DFT results

With r2SCAN meta-GGA, we obtain for CeCo6Ni6B6 (R-3m, no. 166) a modulus of rigidity of 119.5 GPa and a modulus of elasticity in tension of 301 GPa.
With r2SCAN+rVV10, we obtain for Li2MoO4 (Pmn2_1, no. 31) a modulus of rigidity of 15.8 GPa and a modulus of elasticity in tension of 40.8 GPa.
With r2SCAN+rVV10, we obtain for TlLuS2 (P-3m1, no. 164) a modulus of rigidity of 28 GPa and a modulus of elasticity in tension of 72 GPa.
With r2SCAN meta-GGA, we obtain for Li2PbZrF8 (I-4) a modulus of rigidity of 17 GPa and a modulus of elasticity in tension of 47 GPa.
With GGA-PBEsol, we obtain for ZrW2B4 (Immm) a modulus of rigidity of 221 GPa and a modulus of elasticity in tension of 536 GPa.
Calculations on ScTcC2 (P6_3/mmc, no. 194) with r2SCAN meta-GGA yield a modulus of rigidity of 178 GPa and a modulus of elasticity in tension of 437 GPa.
With r2SCAN+rVV10, we obtain for Rb6CdBr8F32 (P422, no. 89) a modulus of rigidity of 8.2 GPa and a modulus of elasticity in tension of 22.2 GPa.
With r2SCAN+rVV10, we obtain for CsInF3 (Fm-3m, no. 225) a modulus of rigidity of 13.7 GPa and a modulus of elasticity in tension of 37 GPa.
Calculations on LiNi2Ga3 (Immm, no. 71) with r2SCAN meta-GGA yield a modulus of rigidity of 53 GPa and a modulus of elasticity in tension of 140 GPa.
Calculations on As4SeS4 (C2/c, no. 15) with r2SCAN+rVV10 yield a modulus of rigidity of 10.3 GPa and a modulus of elasticity in tension of 25.3 GPa.
Calculations on LiTi3N4 (C2/m, no. 12) with r2SCAN meta-GGA yield a modulus of rigidity of 186 GPa and a modulus of elasticity in tension of 444 GPa.
With r2SCAN+rVV10, we obtain for PtZrSe4 (R-3m, no. 166) a modulus of rigidity of 20.1 GPa and a modulus of elasticity in tension of 51.3 GPa.
With r2SCAN meta-GGA, we obtain for CaDyS2 (Fd-3m, no. 227) a modulus of rigidity of 53 GPa and a modulus of elasticity in tension of 131 GPa.
Calculations on CaHo3Ni4B16 (I-4m2, no. 119) with GGA-PBEsol yield a modulus of rigidity of 142 GPa and a modulus of elasticity in tension of 343 GPa.
Calculations on Yb2GaSi2 (P4/mbm, no. 127) with r2SCAN meta-GGA yield a modulus of rigidity of 54 GPa and a modulus of elasticity in tension of 128 GPa.
With r2SCAN meta-GGA, we obtain for Nb (Im-3m) a modulus of rigidity of 24 GPa and a modulus of elasticity in tension of 69 GPa. As measured, it has a shear modulus of 38.25 GPa (averaged experimental value referred to 0 K) and a Young's modulus of 103 GPa (bcc, 298 K).
With r2SCAN meta-GGA, we obtain for Li2CaSnS4 (I-42m, no. 121) a modulus of rigidity of 14.4 GPa and a modulus of elasticity in tension of 38 GPa.
With r2SCAN meta-GGA, we obtain for BaPr2Zn4S8 (P2/m, no. 10) a modulus of rigidity of 25.2 GPa and a modulus of elasticity in tension of 65.1 GPa.
Calculations on Na2Li2SeS (P-6m2, no. 187) with r2SCAN+rVV10 yield a modulus of rigidity of 23.4 GPa and a modulus of elasticity in tension of 56.7 GPa.
Calculations on Ba2MgF6 (Cmce, no. 64) with r2SCAN meta-GGA yield a modulus of rigidity of 36.3 GPa and a modulus of elasticity in tension of 92.7 GPa.
With r2SCAN meta-GGA, we obtain for GdNiB4 (Cmmm, no. 65) a modulus of rigidity of 149.9 GPa and a modulus of elasticity in tension of 358 GPa.
With r2SCAN meta-GGA, we obtain for Zr7TiO16 (P1) a modulus of rigidity of 97.7 GPa and a modulus of elasticity in tension of 251 GPa.
With r2SCAN meta-GGA, we obtain for Mg2Ir5SiB2 (P4/mbm, no. 127) a modulus of rigidity of 125.6 GPa and a modulus of elasticity in tension of 324 GPa.
With r2SCAN meta-GGA, we obtain for antiperovskite Ti3AlC a modulus of rigidity of 109 GPa and a modulus of elasticity in tension of 267 GPa. Experiment gives it a shear modulus of 83.4 GPa (powder) and a Young's modulus of 208.9 GPa (powder).
With r2SCAN meta-GGA, we obtain for Li6O2(O2) (P31) a modulus of rigidity of 39 GPa and a modulus of elasticity in tension of 98.7 GPa.
Calculations on Rh2S3 (R-3c, no. 167) with r2SCAN meta-GGA yield a modulus of rigidity of 80 GPa and a modulus of elasticity in tension of 205 GPa.
Calculations on CuReN2 (P63/mmc) (no spin) with r2SCAN meta-GGA yield a modulus of rigidity of 116 GPa and a modulus of elasticity in tension of 306 GPa.
With r2SCAN meta-GGA, we obtain for Ca3Rh8B6 (Fmmm) a modulus of rigidity of 95.5 GPa and a modulus of elasticity in tension of 244 GPa.
Calculations on ThTiO4 (P21/c) with r2SCAN meta-GGA yield a modulus of rigidity of 65 GPa and a modulus of elasticity in tension of 171 GPa.
With r2SCAN meta-GGA, we obtain for CdTiO3 (R3c, no. 161) a modulus of rigidity of 67 GPa and a modulus of elasticity in tension of 176 GPa. As measured, CdTiO3 (perovskite, Pnma) has a shear modulus of 98 GPa (isotropic aggregate value).
With r2SCAN meta-GGA, we obtain for Rb3Ta3O6(BO3)2 (P-62m, no. 189) a modulus of rigidity of 83 GPa and a modulus of elasticity in tension of 214 GPa.
Calculations on ErGaO3 (P63cm) with r2SCAN meta-GGA yield a modulus of rigidity of 85 GPa and a modulus of elasticity in tension of 222 GPa.